{"formula": "trigonal Cl₆NaPbTl", "sg": "P3̄1c", "xc": "r²SCAN+rVV10", "conduction-band effective mass [mₑ]": 6.00}
{"formula": "monoclinic TiV₂W₂", "sg": "P2₁/m", "xc": "r²SCAN", "average Bader charge of Ti [e]": 1.13, "average Bader charge of V [e]": 0.42, "average Bader charge of W [e]": -0.99}
{"formula": "tetragonal Cr₂LiO₈Pa", "sg": "I4̄m2", "xc": "r²SCAN shifted to the HSE06 gap", "theoretical absorption onset relative to the band gap [eV]": 0.21, "direct absorption onset at α = 10 μm⁻¹ [eV]": 2.60, "direct absorption coefficient at 589 nm [per μm]": 0.00, "limiting efficiency of a 0.5-micrometre-thick solar cell based on the direct absorption spectrum [%]": 10.7}
{"formula": "Cs2HgZn2H6", "sg": "P-1", "xc": "HSE06", "theoretical E_gap [eV]": 3.41}
{"formula": "CuInO3", "sg": "R3m", "xc": "r²SCAN", "CIELAB lightness L*": 59, "CIELAB a*": -2, "color parameter b*": -3, "C* value in CIELAB color space": 4}
{"formula": "orthorhombic AuIn₂La", "sg": "Cmcm", "xc": "r²SCAN", "intensity reflection coefficient at 450 nm [%]": 57, "intensity reflection coefficient at 550 nm [%]": 59, "intensity reflection coefficient at 633 nm [%]": 59, "intensity reflection coefficient at 650 nm [%]": 59}
{"formula": "tetragonal PdPt₁₄Ru", "sg": "P4/mmm", "xc": "r²SCAN", "DOS at the Fermi level (SOC included) [per eV per atom]": 1.39}
{"formula": "trigonal NTc₈", "sg": "P3̄m1", "xc": "r²SCAN", "CIELAB lightness L*": 82, "CIELAB a*": 1, "color parameter b*": -4, "C* value in CIELAB color space": 4}
{"formula": "orthorhombic GeIrLa", "sg": "Pnma", "xc": "r²SCAN", "principal EFG component V_zz at the La site [×10²¹ V/m²]": 7.92, "asymmetry parameter of the electric field gradient at La": 0.63, "absolute value of the nuclear quadrupole coupling constant of lanthanum [MHz]": 39.4, "position of the highest-frequency peak in the lanthanum NQR spectrum [MHz]": 8.09, "principal EFG component V_zz at the Ge site [×10²¹ V/m²]": 4.97, "asymmetry parameter of the electric field gradient at Ge": 0.65}
{"formula": "monoclinic LaVO₂(IO₃)₄·H₂O", "sg": "P2₁", "xc": "r²SCAN", "V/N [A^3/atom]": 14.1, "expt.": "volume 14.03 Å³/atom (293 K, diffraction)"}
{"formula": "cubic InPd₄Se₈", "sg": "F4̄3m", "xc": "r²SCAN", "spectral position of the reflectivity minimum [nm]": 480, "reflectance at the dip [%]": 44}
{"formula": "monoclinic Se₃V", "sg": "P2₁/m", "xc": "r²SCAN+rVV10", "maximum spin moment within an atomic sphere [μB]": 1.36}